[PET-OMat-S (machine-learned potential)] Ru2RhCo (Pmm2), +3% biaxial strain in the (001) plane: energy relative to the unstrained cell = 32.43 meV/atom, mean in-plane stress, positive in tension = 12.48 GPa
[PBEsol] β-silicon nitride (P63/m), biaxially strained by +2% in the (0001) plane: volume = 10.8 Å³ per atom [experiment: unstrained Si3N4 (P63/m): volume 10.39 Å³/atom (200 K, diffraction)]
[TPSS] AlTaTe4 (P-6m2): density of states within about 0.4 eV of the Fermi level = 0.637 states/eV per atom
[rev-vdW-DF2] trigonal WTaS2Se2 (P3m1): formation energy = -0.86 eV per atom
[LDA] paramelaconite (Cu4O3), +3.6% biaxial strain parallel to (001), zero out-of-plane strain (remark: doubtful): energy relative to the unstrained cell = 20.77 meV/atom
[MACE-MPA-0 (machine-learned potential)] BaSrHfPbO6 (P42/mmc): bulk modulus = 135 GPa
[SevenNet-0 (machine-learned potential)] orthorhombic magnesium metasilicate (Imm2), relaxed from the Imm2 structure (remark: without LO-TO splitting): highest zone-center phonon frequency = 864 cm⁻¹ [experiment: MgSiO3 (R-3): highest zone-centre phonon 802 cm⁻¹ (powder, 293 K, Raman spectroscopy)]
[PBE] orthorhombic magnesium orthostannate (Pbam): static dielectric constant = 11.1 [experiment: Mg2SnO4 (alloy, Fd-3m): static permittivity 7.6 (microwave cavity)]
[PBE+D3(BJ)] trigonal tellurium, biaxially strained by +0.75% in the (0001) plane: lattice constant a = 4.347 Å, lattice constant c = 5.933 Å, density = 6.546 g/cm³, mean distance to the nearest neighbour = 2.912 Å, shortest distance from Te to its first shell of neighbours = 2.912 Å, longest distance from Te to its first shell of neighbours = 2.912 Å [experiment: unstrained Te (hexagonal (trigonal symmetry), P3121): density 6.24 g/cm³ (298 K); unstrained Te (trigonal, P3121): a = 4.457, c = 5.929 Å (300 K)]
[PBE] hexagonal lithium arsenide (P63/mmc): density = 2.474 g/cm³, mean distance to the nearest neighbour = 2.548 Å, lattice constant a = 4.364 Å, lattice constant c = 7.790 Å, mean distance from the As site to its 11 nearest neighbours = 2.705 Å [experiment: density 2.45 g/cm³ (X-ray density), a = 4.4, c = 7.83 Å (DO18)]
[PBE] tetragonal bismuth scandium titanium oxide Bi2ScTiO6 (I4/m): volume = 12.8 Å³ per atom
[PBE] WTaSi4 (Cmme): formation energy = -0.38 eV per atom
[PBE] trigonal scandium copper sulfide ScCuS2 (P3m1), uniaxial strain ε = -1.6% along [0001]: theoretical band gap = 0.86 eV [experiment: unstrained ScCuS2 (P3m1): band gap 2.05 eV (powder, diffuse reflection spectroscopy)]
[PBE] orthorhombic ordered Ba0.5Sr0.5TaO3 (Amm2), uniaxial strain ε = +2.4% along [100]: lattice constant a = 7.971 Å, lattice constant b = 3.190 Å, lattice constant c = 10.85 Å, density = 8.222 g/cm³, mean distance to the nearest neighbour = 2.198 Å, shortest distance from O to its first shell of neighbours = 2.051 Å
[PBEsol+D3] triclinic As5P3O12 (P1) (remark: doubtful): hole mass (harmonic mean over directions) = 4.045 m_e
[PBE] orthorhombic vanadium pentoxide (Cmmm): density of states within about 0.2 eV of the Fermi level = 0.159 states/eV per atom
[SevenNet-l3i5 (machine-learned potential)] trigonal ordered Ge0.625Si0.375 (P3m1): formation energy = 0.02 eV per atom
[r2SCAN] cubic ordered InAs0.75P0.25 (P-43m), biaxially strained by +2.4% in the (001) plane: volume = 28.3 Å³ per atom
[PBE+D3(BJ)] InGa2As2Sb (P3m1) (remark: doubtful): density of states within about 0.2 eV of the Fermi level = 0.021 states/eV per atom
[GW (G0W0@LDA)] rock-salt SrSe (Fm-3m): theoretical band gap = 3.38 eV [experiment: optical gap 3.73 eV (NaCl type, 300 K, absorption edge)]
[PET-OMAD-S (machine-learned potential)] rhombohedral ordered Hg0.8Mg0.2Se0.2Te0.8 (R3m): lowest optical phonon at the zone centre (negative if imaginary) = 12.48 cm⁻¹
[PBE0@PBE] cubic calcium tin zirconium oxide Ca2SnZrO6 (Fm-3m), at 10 GPa: theoretical smallest direct gap = 6.618 eV
[PBE+D3] cubic perovskite potassium zinc fluoride, uniaxial strain ε = -1% along [001]: energy relative to the unstrained cell = 0.377 meV/atom, uniaxial stress, positive in tension = -0.919 GPa
[PBE] ZrSeTe, freestanding sheet, in-plane strain: +1%, biaxial: energy relative to the unstrained cell = 1.449 meV/atom, mean in-plane stress, positive in tension = 0.632 N/m
[r2SCAN] rhombohedral manganese platinum oxide MnPtO3 (R-3): largest spin moment on one atom = 4.450 μB
[HSE06@PBE] tin monoxide, freestanding sheet, uniaxial strain ε_xx = +1.5%, x ∥ shortest lattice vector: theoretical band gap = 3.95 eV
[PET-OMat-S+D3(BJ) (machine-learned potential)] orthorhombic cadmium metastannate (Pnma), uniaxial strain ε = +1.5% along [010]: volume = 12.5 Å³ per atom
[PBEsol] NiFePBr, sheet, +1.6% uniaxial strain in its plane, at right angles to a shortest lattice vector, other dimensions held (remark: doubtful): work function = 4.78 eV
[PBE] rutile HfO2 (P42/mnm): formation energy = -3.46 eV per atom [experiment: HfO2 (P21/c): formation enthalpy -1145 kJ/mol (298 K, Barin thermochemical tables)]
[mBJ] CuMnO2 (P-1), at 3 GPa: largest spin moment on one atom = 3.545 μB [experiment: CuMnO2 (triclinic low-temperature crednerite (C-1 setting), P-1) at ambient pressure: ordered moment 3.03 μB (for Mn, 4 K, neutron powder diffraction)]
[BLYP] TiGeO4 (F-43m): lowest optical phonon at the zone centre (negative if imaginary) = -78.98 cm⁻¹
[PBE] TiTaNbN3 (C2/c): density of states within about 0.4 eV of the Fermi level = 0.407 states/eV per atom, energy relative to the Imm2 order = -6.861 meV/atom